DFT-PBE run on rhombohedral PbSiC₂ (space group R3m) finished: formation energy = 0.83 eV/atom
revPBE run on cubic RuCu₂Al (space group F4̄3m) finished: formation energy = -0.16 eV/atom
DFT-r2SCAN run on orthorhombic TaTiSi₂ (space group Pmc2₁) (remark: doubtful: it includes the strain energy of another functional's geometry) finished: formation energy = -0.64 eV/atom
MACE-MPA-0 (machine-learned potential) run on monoclinic SrCaAl₄Si₄ (space group P2/m) finished: formation energy = -0.30 eV/atom
r²SCAN+SOC run on tetragonal InBPAs (space group P4̄m2) (remark: doubtful: it includes the strain energy of another functional's geometry) finished: formation energy = 0.02 eV/atom
PW91 run on monoclinic Ir₂WTiO₈ (space group Pm) finished: formation energy = -1.73 eV/atom
PET-OMat-S (machine-learned potential) run on Nb2CoNi (space group Pmmm) finished: formation energy = -0.09 eV/atom
DFT-PBEsol run on tetragonal Sr₂SbH (space group P4/mmm) finished: formation energy = -0.82 eV/atom
DFT (LDA) run on monoclinic AuInCl₄ (space group C2/m) finished: formation energy = -0.91 eV/atom
DFT (LDA) run on rhombohedral Sc₃HfIr₈ (space group R3m) finished: formation energy = -0.72 eV/atom
DFT (LDA) run on orthorhombic MgHgZnTe₃ (space group Imm2) (remark: doubtful: it includes the strain energy of another functional's geometry) finished: formation energy = -0.44 eV/atom
DFT-PBEsol run on wurtzite MgSe finished: formation energy = -1.22 eV/atom; vs lab value: MgSe (Fm-3m): formation enthalpy = -293 kJ/mol, or -1.52 eV/atom (powder, tabulated experimental enthalpy)
WC run on TlNb4O5F (space group P4/mmm) finished: formation energy = -2.19 eV/atom
DFT-r2SCAN run on 19H-SiC (space group P3m1) finished: formation energy = -0.36 eV/atom; vs lab value: SiC (β, cubic, F-43m): formation enthalpy = -65.3 kJ/mol (298 K)
SevenNet-l3i5 (machine-learned potential) run on trigonal Eu₃STe₂ (space group P3̄m1) finished: formation energy = -1.81 eV/atom
SevenNet-l3i5 (machine-learned potential) run on trigonal Sc₃B₅N₈ (space group P3m1) (remark: doubtful: it includes the strain energy of another functional's geometry) finished: formation energy = -0.47 eV/atom
DFT (LDA) run on CdIn2SnO6 (space group P-6m2) finished: formation energy = -1.62 eV/atom
DFT-PBEsol run on rhombohedral Cd₂Hg₃S₃Se₂ (space group R3m) finished: formation energy = -0.35 eV/atom
DFT-PBE run on PbGe3 (space group C2/m) finished: formation energy = 0.17 eV/atom
PET-OMat-S (machine-learned potential) run on rhombohedral ZnP₃ (space group R3̄m) finished: formation energy = 0.03 eV/atom
PET-MAD-S 1.6 (machine-learned potential) run on orthorhombic V₂WGe₆ (space group C222) finished: formation energy = -0.04 eV/atom
PET-OMat-S (machine-learned potential) run on 3R-MoTe₂ (remark: doubtful: it includes the strain energy of another functional's geometry) finished: formation energy = -0.27 eV/atom; vs lab value: MoTe2 (P21/m): formation enthalpy = -84 kJ/mol (powder, 298.15 K, quoted from O'Hare and Hope)
RPBE run on orthorhombic Cu₃Mn (space group Pmmm) (remark: not the ground state; doubtful: it includes the strain energy of another functional's geometry) finished: formation energy = 0.10 eV/atom
DFT-PBE run on tetragonal BaMg₄Si₃ (space group P4/mmm) (remark: doubtful: it includes the strain energy of another functional's geometry) finished: formation energy = -0.31 eV/atom
DFT-PBEsol run on Pb2ZrNbO6 (space group P4mm) finished: formation energy = -2.30 eV/atom
SevenNet-0 (machine-learned potential) run on orthorhombic Pb₂RuTaO₆ (space group Pmm2) (remark: doubtful: it includes the strain energy of another functional's geometry) finished: formation energy = -1.63 eV/atom
PBE+D3(BJ) run on hexagonal CuSe (space group P6₃/mmc) finished: formation energy = -0.05 eV/atom; vs lab value: CuSe (α, P63/mmc): formation enthalpy = -39.5 kJ/mol (298.15 K, direct synthesis calorimetry)
DFT-PBEsol run on rhombohedral LaYO₃ (space group R3c) (remark: doubtful) finished: formation energy = -3.53 eV/atom
PBE+U run on Mn2TaNbO7 (space group Cmc21) finished: formation energy = -2.70 eV/atom
DFT (LDA) run on rhombohedral ScAlN₂ (space group R3̄m) finished: formation energy = -1.96 eV/atom
DFT-PBEsol run on monoclinic SnGeSi₄N₈ (space group Pm) (remark: doubtful: it includes the strain energy of another functional's geometry) finished: formation energy = -0.77 eV/atom
PET-OMAD-S (machine-learned potential) run on SiSn (space group Cm) finished: formation energy = 0.25 eV/atom